Compound & Symmetry & Case & Functional & Remark & Result & measured \\
\hline
rhombohedral YZnAsO & R$\bar{3}$m, rhombohedral & - & PBEsol & - & enthalpy of formation -1.8 eV/atom & - \\
AgInGeSe4 & I-4 & +1% uniaxial strain along [001] & DD-r2SCANH & - & calculated VBM–CBM gap 2.1 eV & unstrained AgInGeSe4 (tetragonal): band gap 1.58 eV \\
tetragonal ZrNi$_{2}$Si$_{2}$ & I4/mmm, tetragonal & - & PET-OMat-S (machine-learned potential) & - & cell volume per atom 14 Å^3/atom & volume 13.61 Å³/atom (diffraction) \\
tetragonal ordered In$_{0.5}$Ga$_{0.5}$Sb & P4/nmm, tetragonal & - & HISS & - & D(E) averaged from about 0.4 eV below to about 0.4 eV above E$_{F}$ 0.329 states/eV per atom & - \\
monoclinic SnMo$_{2}$S$_{5}$Se & Cm, monoclinic & -3% biaxial strain in the (001) plane & rVV10 & - & average in-plane stress (tensile positive) -3.257 GPa & - \\
tetragonal AgCd$_{2}$GaO$_{4}$ & I$\bar{4}$2m, tetragonal & - & HSE06 & doubtful & calculated smallest valence-to-conduction band gap at the same k-point 1.257 eV & - \\
Ti₅MoCN₅ & P3m1 & - & HSE03 & - & calculated VBM–CBM gap 0.0 eV & - \\
orthorhombic RbKPdBr$_{4}$ & Pmmm, orthorhombic & +2.25% shear strain between [001] and [100] & HSE06 & - & calculated smallest valence-to-conduction band gap at the same k-point 2.637 eV & - \\
orthorhombic ordered Mg$_{0.2}$Hg$_{0.8}$S$_{0.2}$Te$_{0.8}$ & Imm2, orthorhombic & - & r2SCANh & - & cell volume per atom 32 Å^3/atom & - \\
Ca2SnO4 & Pbam & - & HSE06 & - & cell volume per atom 13 Å^3/atom & volume 13.02 Å³/atom (diffraction) \\
orthorhombic ScZnRhO$_{4}$ & Imma, orthorhombic & - & r2SCAN & doubtful & ε(0) 13 & - \\
monoclinic YScLu$_{4}$Ta$_{2}$O$_{14}$ & C2/m, monoclinic & - & HSE06 & doubtful: the cell and its end members may not have kept one structure & E$_{mix}$ (ref. YLu$_{2}$TaO$_{7}$ and ScLu$_{2}$TaO$_{7}$, both Cmcm) -3.678 meV atom⁻¹ & - \\
Hf2SnTe3H6 & Cm & - & vdW-DF-C09 & - & D(E) averaged from about 0.4 eV below to about 0.4 eV above E$_{F}$ 0.338 states/eV per atom & - \\
zinc blende BP & F$\bar{4}$3m, cubic & - & AM05 & - & cell volume per atom 12 Å^3/atom & volume 11.77 Å³/atom (diffraction) \\
cubic AlGa$_{2}$ & Fd$\bar{3}$m, cubic & - & r2SCAN & - & density 5.160 g/cc; average nearest-neighbor distance 2.819 angstrom; a-axis lattice constant 7.539 angstrom; Al-site bond length averaged over the 16 nearest neighbours 3.160 angstrom & - \\
BeCaSnSiP4 & I-4 & - & r2SCAN & without LO-TO splitting & highest Γ-point phonon frequency 473 cm^-1 & - \\